First-principles data

r2SCAN gives Ti4NiRh (space group P4/mmm) a density of 6.559 g/cm³, a mean distance to the nearest neighbour of 2.646 Å, a lattice constant a of 3.030 Å, a lattice constant c of 9.735 Å and a mean distance from the Ni site to its 8 nearest neighbours of 2.617 Å.

r2SCAN gives Ga3PO7 (space group R3m) a density of 4.789 g/cm³, a mean distance to the nearest neighbour of 1.712 Å, a lattice constant a of 7.917 Å, a lattice constant c of 6.748 Å and a mean distance from the Ga site to its 5 nearest neighbours of 1.936 Å. Measurements on it find a density of 4.843 g/cm³ (trigonal, calculated from X-ray cell) and a = 7.897, c = 6.757 Å (single crystal, 293 K, single-crystal X-ray diffraction).

r2SCAN predicts that MgSc2Sn2 (space group P4/mbm) has a density of 5.005 g/cm³, a mean distance to the nearest neighbour of 2.877 Å, a lattice constant a of 7.442 Å, a lattice constant c of 4.213 Å and a mean distance from the Sn site to its 9 nearest neighbours of 2.994 Å.

HSE06+D3 predicts that CIN (space group P4/nmm) has a density of 2.845 g/cm³, a mean distance to the nearest neighbour of 1.438 Å, a lattice constant a of 5.505 Å, a lattice constant c of 5.891 Å and a mean distance from the I site to its first shell of neighbours of 1.998 Å.

r2SCAN gives Mn2Ta5 (space group I4/mmm) a density of 14.14 g/cm³, a mean distance to the nearest neighbour of 2.791 Å, a lattice constant a of 3.282 Å, a lattice constant c of 22.12 Å and a mean distance from the Mn site to its 13 nearest neighbours of 2.909 Å.

r2SCAN gives CuPt-ordered In2AsSb a density of 5.557 g/cm³, a mean distance to the nearest neighbour of 2.697 Å, a lattice constant a of 4.481 Å, a lattice constant c of 21.98 Å and a shortest distance from In to another atom of 2.647 Å.

HSE06 predicts that BeNaAgSiSe4 (space group I-4) (I-4 order with 33% unlike pairs) has a density of 4.310 g/cm³, a mean distance to the nearest neighbour of 2.348 Å, a lattice constant a of 6.303 Å and a lattice constant c of 28.15 Å.

PBEsol predicts that Y2GdScS6 (space group C2/m) has a density of 4.441 g/cm³, a mean distance to the nearest neighbour of 2.617 Å, a lattice constant a of 12.07 Å, a lattice constant b of 3.724 Å, a lattice constant c of 9.541 Å and a β of the conventional cell of 93.38 °.

PBEsol gives Sr4SeTe3 (space group Cmmm) a density of 4.877 g/cm³, a mean distance to the nearest neighbour of 3.223 Å, a lattice constant a of 9.221 Å, a lattice constant b of 13.03 Å, a lattice constant c of 4.604 Å and a mean distance from the Sr site to its 6 nearest neighbours of 3.258 Å.

r2SCAN gives Hf5Ru3 (space group P4/mmm) a density of 13.79 g/cm³, a mean distance to the nearest neighbour of 2.798 Å, a lattice constant a of 3.241 Å, a lattice constant c of 13.71 Å and a mean distance from the Hf site to its first shell of neighbours of 3.054 Å.

r2SCAN gives Ta3Ga4 (space group Immm) a density of 12.10 g/cm³, a mean distance to the nearest neighbour of 2.606 Å, a lattice constant a of 2.834 Å, a lattice constant b of 4.520 Å, a lattice constant c of 17.61 Å and a mean distance from the Ga site to its first shell of neighbours of 2.576 Å.

r2SCAN predicts that MoNi3 (space group Pm-3n) has a density of 9.611 g/cm³, a mean distance to the nearest neighbour of 2.341 Å, a lattice constant a of 4.547 Å and a shortest distance from Mo to another atom of 2.542 Å.

r²SCAN+rVV10 predicts that Ta2Sn2S7Se (space group P3m1) has a density of 5.781 g/cm³, a mean distance to the nearest neighbour of 2.526 Å, a lattice constant a of 3.533 Å, a lattice constant c of 23.99 Å and a mean distance from the Ta site to its 6 nearest neighbours of 2.525 Å.

HSE06 gives Mg3P2 (space group C2/m) a density of 2.256 g/cm³, a mean distance to the nearest neighbour of 2.527 Å, a lattice constant a of 15.71 Å, a lattice constant b of 3.986 Å, a lattice constant c of 9.671 Å and a β of the conventional cell of 100.6 °. When Mg3P2 (anti-Mn2O3 type, Ia-3) is measured, the density is 2.06 g/cm³ (298 K).

r2SCAN gives Ru6Sn5P (space group Immm) a density of 10.69 g/cm³, a mean distance to the nearest neighbour of 2.690 Å, a lattice constant a of 4.493 Å, a lattice constant b of 6.340 Å, a lattice constant c of 13.42 Å and a mean distance from the Sn site to its 14 nearest neighbours of 2.936 Å.

r2SCAN gives Co3Ag2Cu (space group C2/m) a density of 9.442 g/cm³, a mean distance to the nearest neighbour of 2.515 Å, a lattice constant a of 8.673 Å, a lattice constant b of 2.737 Å, a lattice constant c of 7.290 Å and a β of the conventional cell of 112.0 °.